DFT results

## pyrochlore Lu2Ti2O7 (Fd-3m), Ga substituting for Ti, 1 in 8
DFT-PBEsol results
remark: doubtful: the moment doesn't fit the electron count, so bands are partly filled on this k-mesh
net spin moment of the cell: 0.792 μB
largest spin moment on one atom: 0.053 μB

## Heusler-type Mn₃Si, substitutional Ge impurity at the Si site, 1 in every 8 substituted
DFT-r2SCAN results
remark: doubtful: the cells may be in different spin or electronic states, so their differences needn't come from the stated change
density of states within about 0.4 eV of the Fermi level: 0.553 states/eV per atom
spin polarisation near the Fermi level: 97.88 %
net spin moment of the cell: 8 μB
largest spin moment on one atom: 3.212 μB

## Mg₂CaS₃ (010) surface (Immm, No. 71), thickness t = 5.4 Å
DFT-HSE06 results
electron affinity: 1.80 eV

## WMoAl2 (P4mm), (110) surface, 4.6 Å film
DFT (LDA) results
work function: 4.69 eV

## Al₂Cu₃Ni₃ (R3m, No. 160), neutral Al antisite on the Cu site (next to 4 Al, 1 Cu and 3 Ni), pure-element reservoirs, 32-atom supercell
SevenNet-l3i5 (machine-learned potential) results
formation energy: -0.42 eV

## double perovskite OsYBa₂O₆
DFT-r2SCAN results
remark: not the ground state
lattice constant a: 8.376 Å
measured: a = 8.354 Å (cubic ordered double perovskite, 290 K, neutron powder diffraction)

## Zr3Nb2Sn3 (P63/mcm), Cd substituting for Sn, 1 in 12
PET-OMat-S (machine-learned potential) results
substitution energy: 1.36 eV

## Be₄B (P4/nmm, No. 129)
HISS results
calculated band gap: 0.00 eV

## YZr2N3 (P-3m1), Sn substituting for Zr, 1 in 8
r²SCAN+SOC results
density of states within about 0.4 eV of the Fermi level: 0.280 states/eV per atom

## melilite-type MnSr₂Si₂O₇
DFT-r2SCAN results
lattice constant a: 8.134 Å
lattice constant c: 5.155 Å
measured: a = 8.132, c = 5.159 Å (295 K, powder XRD)

## Zn₂Cd₃S₃Te₂ (010) surface (Cm, No. 8), thickness t = 8.3 Å
DFT-HSE06 results
surface energy: 0.28 J/m²

## Ag₂Pd₃Y₃ (101̄1) surface (P6₃/mcm, No. 193), thickness t = 11.0 Å
DFT-PBEsol results
surface energy: 1.35 J/m²